According to DFT-r2SCAN, Ba2AgAu2 (C2/m, monoclinic) has a net magnetic moment of 0.0 μB per atom. At the DFT-r2SCAN level, Ce2Ru2Tl (Cmmm, orthorhombic) shows a net magnetic moment of 0.0 μB per atom. At the DFT-r2SCAN level, enargite-type copper selenophosphate shows a net magnetic moment of 0.0 μB per atom. At the r2SCAN+D4 level, dimorphite (tetraarsenic trisulfide) (Pnma, orthorhombic) shows a net magnetic moment of 0.0 μB per atom. At the r2SCAN+rVV10 level, BaAs2P (P-1, triclinic) shows a net magnetic moment of 0.0 μB per atom. According to DFT-r2SCAN, cesium oxide (Fm-3m, cubic) has a net magnetic moment of 0.0 μB per atom. At the DFT-r2SCAN level, BaSrCeHfO6 (P-1, triclinic) shows a net magnetic moment of 0.0 μB per atom. According to DFT-r2SCAN, Th2C2Te (C2/c, monoclinic) has a net magnetic moment of 0.0 μB per atom. At the DFT-r2SCAN level, ThNi2H6 (P6/mmm, hexagonal) shows a net magnetic moment of 0.0 μB per atom. At the DFT-r2SCAN level, NiPdSi2 (P21/m) shows a net magnetic moment of 0.0 μB per atom. According to r2SCAN+U, Sr2CoSi2O7 (P-421m) has a net magnetic moment of 0.0 μB per atom. When Sr2CoSi2O7 (P-421m) is measured, the saturation moment per atom is 0.2917 μB (single crystal, in a saturating field, 2 K, high-field magnetization up to 32 T). According to DFT-r2SCAN, olivine-type LiCaAsO4 has a net magnetic moment of 0.0 μB per atom.